Calculated properties

monoclinic S3SbY (P2_1/c) by DFT-HSE06 -> calculated least direct gap 2.52 eV
Ba5Ta4O15 (P-3m1) by DFT-HSE06 -> calculated band gap 4.51 eV [measured: band gap 3.98 eV (powder, UV-vis diffuse reflectance)]
triclinic Hg3Mg8PbSe12 (P1) by HSEsol -> energy of formation -1.03 eV per atom
tetragonal AlAuNi2(1 1 0) (P4/mmm), spin polarization neglected by DFT-r2SCAN -> surface energy 1.88 J/m²
orthorhombic strontium zirconium selenide (Pnma) by HSEsol -> energy of formation -1.85 eV per atom
orthorhombic SiTa (Pnma) by DFT-r2SCAN -> net moment 0.00 μB per atom
hexagonal niobium(IV) telluride (P6_3/mmc) by r2SCAN+rVV10 -> exfoliation energy 22.3 meV/Å², exfoliation energy without the dispersion term 4.86 meV/Å²
Mg5Ag3 (I4/mcm), (210) surface by DFT-r2SCAN -> work function 3.94 eV
WRu3 (Pm-3m), no spin by DFT-r2SCAN -> density 14.36 g/cm³, cohesive energy 6.73 eV/atom, states at Fermi level 0.858 per eV per atom
cubic BiRhSe (P2_13) by DFT-HSE06 -> calculated least direct gap 1.02 eV
rhombohedral K2O8S2Sn (R-3m) by DFT-r2SCAN -> energy of formation -1.78 eV per atom
CdMnI4 (C2/m) by r2SCAN+U+rVV10 -> density 5.34 g/cm³, energy above competing phases 3 meV/atom
monoclinic MnPt7Rh16 (Cm) by DFT-r2SCAN -> volume 14.2 Å³ per atom
Ni8InSn8O3(BO3)15 (R3) by r2SCAN+U -> shear modulus 85 GPa, Young's modulus 217 GPa
rhombohedral Ag3Bi2Cs3 (R-3m) by r2SCAN+rVV10 -> bulk modulus 18 GPa
orthorhombic zirconium(IV) molybdate (Pmn2_1) by DFT-HSE06 -> energy of formation -2.39 eV per atom